Computed values

Crystal  Symmetry  Case  observed  Method  Remark  Result
zirconium titanium carbide Zr₃TiC  Pm3̄m, No. 221  -  -  DFT-HSE06  -  E_form -0.25 eV atom⁻¹
BaCu2InS4  I222  -  -  DFT-PBEsol  doubtful  phonon-limited basal-plane resistivity at 300 K 116.6 uOhm cm; c-axis electron-phonon resistivity at 300 K 647.7 uOhm cm; λ_ep 0.726; mean free path of electrons at 300 K 2.415 nm
Ti4CSb2P  P-3m1  -  -  DFT-r2SCAN  doubtful  phonon-limited basal-plane resistivity at 300 K 85.97 uOhm cm; c-axis electron-phonon resistivity at 300 K 52.49 uOhm cm; λ_ep 0.664; mean free path of electrons at 300 K 2.795 nm
intermetallic NiCu₂Pt  P4/mmm, No. 123  -  -  DFT-r2SCAN  -  C13 175.6 GPa; C33 253.6 GPa; C44 95.87 GPa; polycrystalline Poisson's ratio ν (Hill average) 0.357; aggregate compressional wave velocity V_P 4.740 km/s; polycrystalline shear wave velocity 2.236 km/s
intermetallic PdRhIn₂  Fm3̄m, No. 225  -  -  HISS+SOC  -  density of states within about 0.2 eV of the Fermi energy 0.376 states/eV per atom; avg. Fermi velocity v_F 9.291 10⁵ m/s
Mg3Hg2SSe4  R3m  -  -  BEEF-vdW  -  theoretical smallest valence-to-conduction band gap at the same k-point 0.237 eV
rubidium lithium antimonide RbLi₂Sb  Amm2, No. 38  -  -  DFT (LDA)  -  average electron effective mass 0.20 m₀
calcium nickel platinum nitride Ca₂NiPtN  P4/mmm, No. 123  -  -  DFT-r2SCAN  -  E_form -0.79 eV atom⁻¹
Sr₄Au₄As₃P  Imm2, No. 44  biaxially strained by -0.5% in the (001) plane  -  MACE-MPA-0 (machine-learned potential)  -  V/N 26.3 A^3/atom
In7P2As3Sb2  R3m  -  -  PBEsol+D3(BJ)  doubtful: it includes the strain energy of another functional's geometry  E_form -0.05 eV atom⁻¹
indium bismuth nitride In₄BiN₃  P4̄3m, No. 215  -  -  vdW-DF-cx  -  density of states within about 0.4 eV of the Fermi energy 0.469 states/eV per atom; enthalpy of mixing ΔH_mix from the F4̄3m end members InN and InBi 354.5 meV/atom
lead arsenide Pb₃As₄  P4̄3m, No. 215  -  -  DFT-HSE06  doubtful: it includes the strain energy of another functional's geometry  E_form 0.19 eV atom⁻¹
Y2RuNiZn  Imm2  +1% biaxial strain in the (001) plane  -  rev-vdW-DF2  -  theoretical band gap 0.00 eV
platinum indium fluoride Pt₂InF₈  C2/m, No. 12  biaxially strained by +3% in the (010) plane  -  PET-OMat-S (machine-learned potential)  -  V/N 17.2 A^3/atom
scheelite calcium tungsten oxide  -  -  electronic permittivity 3.65 (scheelite, in the basal plane), refractive index 1.92 (scheelite, at 589 nm, mean index), size of the birefringence 0.016 (scheelite, single crystal, at 589 nm)  DFT-r2SCAN  -  min. optical phonon freq. at Γ (imag. as negative) 84.79 cm^-1; average high-frequency dielectric constant 3.605; mean long-wavelength refractive index 1.899; birefringence (n_e − n_o) 0.012
intermetallic CdPt₂In  Pmm2, No. 25  -  -  SCAN  doubtful: it includes the strain energy of another functional's geometry  E_form -0.41 eV atom⁻¹
intermetallic AgCu₇  P4/mmm, No. 123  -  -  DFT-r2SCAN  -  V/N 12.2 A^3/atom
MgCdZn2Se2S2  C2  -2.25% biaxial strain in the (001) plane  -  DFT-r2SCAN  -  V/N 22.8 A^3/atom
cubic caesium tantalate  -  -  -  HSE06+BSE  -  refractive index at λ = 589 nm from the Bethe–Salpeter equation 2.619
AgCuAl2O4  P-6m2  -  -  LDA+U  -  average electron effective mass 0.61 m₀
In₃B₂AsSb₄  R3m, No. 160  -  -  DFT-PBEsol  -  density of states within about 0.2 eV of the Fermi energy 0.170 states/eV per atom
wurtzite BAs  P63mc  at 16 GPa  BAs (cubic (zinc blende), F-43m) at ambient pressure: band gap 1.82 eV (single crystal, 300 K, UV-visible absorption)  r²SCAN-L  -  theoretical band gap 1.21 eV
chalcopyrite copper aluminium diselenide  -  -  density 4.7 g/cm³ (chalcopyrite), a = 5.604, c = 10.977 Å (chalcopyrite)  DFT-r2SCAN  -  density 4.776 g/cm3; avg. NN distance r_NN 2.407 angstrom; a-axis lattice constant 5.595 angstrom; cell length c 11.04 angstrom; average distance from Al to its 4 nearest neighbors 2.402 angstrom
intermetallic AuCu₃  Pmm2, No. 25  -  AuCu3 (Pm-3m): formation enthalpy -29 kJ/mol (320 K)  DFT-HSE06  doubtful: it includes the strain energy of another functional's geometry  E_form -0.01 eV atom⁻¹